Q: What does PBE give for Te-site As (next to 3 Ge and 3 Sb) in a sheet of GeYSbTe₄ (1 in every 16 substituted)?
A: The lattice constant a is 4.306 Å, the height between the outermost atoms is 10.80 Å, the mean distance from the doped site to its 6 nearest neighbours is 2.933 Å and the change in area per atom is -1.149 %.

Q: What does PBE give for Sn₃SiGe₄ [P-43m]?
A: The lattice constant a is 6.053 Å.

Task: estimate the PBEsol result for Ga-site Si in zinc-blende gallium antimonide [F-43m] (1 in every 16 substituted).
Answer: lattice constant a 6.129 Å, mean distance from the doped site to its 4 nearest neighbours 2.628 Å and change in volume per atom 0.729 %

Task: estimate the PBE result for tantalum disilicide (TaSi₂) [P3₂12].
Answer: lattice constant a 4.808 Å and lattice constant c 6.595 Å

Q: What does PBE give for ZrTiO4 [P21212]?
A: The lattice constant a is 4.761 Å, the lattice constant b is 5.123 Å, the lattice constant c is 5.693 Å, the density is 4.858 g/cm³, the mean distance to the nearest neighbour is 1.964 Å and the shortest distance between two atoms is 1.901 Å.
Experimentally, ZrTiO4 (orthorhombic, Pbcn) has a density of 5.15 g/cm³ (theoretical density from unit cell).

Q: What does PBEsol give for palladium disulfide (PdS₂) [Pbca]?
A: The lattice constant a is 5.466 Å, the lattice constant b is 5.542 Å, the lattice constant c is 7.398 Å, the density is 5.054 g/cm³, the mean distance to the nearest neighbour is 2.170 Å and the shortest distance between two atoms is 2.097 Å.
Measurements on PdS2 (Pbca) find a = 5.46, b = 5.541, c = 7.531 Å (powder, on the paper's own axes) and a density of 4.71 g/cm³ (orthorhombic).

Q: What does PBEsol give for Si-site Zn (site 1 of 2) in Pt₆TiSi₂ [P3] (1 in every 6 substituted)?
A: The lattice constant a is 6.776 Å, the lattice constant c is 3.333 Å, the mean distance from the doped site to its 9 nearest neighbours is 2.663 Å and the change in volume per atom is -0.007 %.

Task: estimate the PBE result for N-site O (site 4 of 4) in WMo₇N₈ [P2/m] (6.25% O substitution).
Answer: lattice constant a 4.956 Å, lattice constant b 2.861 Å, lattice constant c 11.47 Å, mean distance from the doped site to its 6 nearest neighbours 2.244 Å and change in volume per atom 0.420 %